1. Cs3RbCd2H8 (space group P-3m1): r2SCAN electric field gradient Vzz at Rb -2.44 ×10²¹ V/m², EFG asymmetry (Rb) 0.00, Rb quadrupolar coupling magnitude 7.87 MHz, highest zero-field quadrupole resonance frequency of the Rb nuclei 3.94 MHz, electric field gradient Vzz at Cd -6.54 ×10²¹ V/m², EFG asymmetry (Cd) 0.00
2. U2PuO6 (space group Immm): r2SCAN+U me* along b 2.7 m₀, effective mass of electrons along the crystallographic c axis 3.3 m₀, electron effective mass along [100] 4.6 m₀
3. YNi2Sn (space group Fm-3m): r2SCAN average QTAIM charge of Y 1.56 e, average QTAIM charge of Ni -0.64 e, average QTAIM charge of Sn -0.28 e
4. Cu3Mo2O9 (space group P-1): r2SCAN largest sphere-integrated spin magnetic moment 0.65 μB [observed: Cu3Mo2O9 (monoclinic P2_1/m, P21/m): ordered moment = 0.57 μB (for Cu, 1.6 K, neutron powder diffraction)]